First-principles data

compound  space group  system  method  remark  result  experiment
Nb2Se3Te  P3m1  ε_biaxial = +1%, strain plane (0001)  r2SCAN  doubtful  density of states within about 0.4 eV of the Fermi energy 0.708 states/eV per atom  -
Pd3Sb2Se2  C2/m  -  RPBE  -  computed bandgap energy 0.00 eV  -
W2MoSiGe5  C2  (001)-oriented surface, 6.7 Å thin film  PBE  -  E_vac − EF 4.45 eV  -
thorium oxide sulfide  P4/nmm  -  r2SCAN  -  volume 17.9 Å³ per atom  volume 17.66 Å³/atom (diffraction)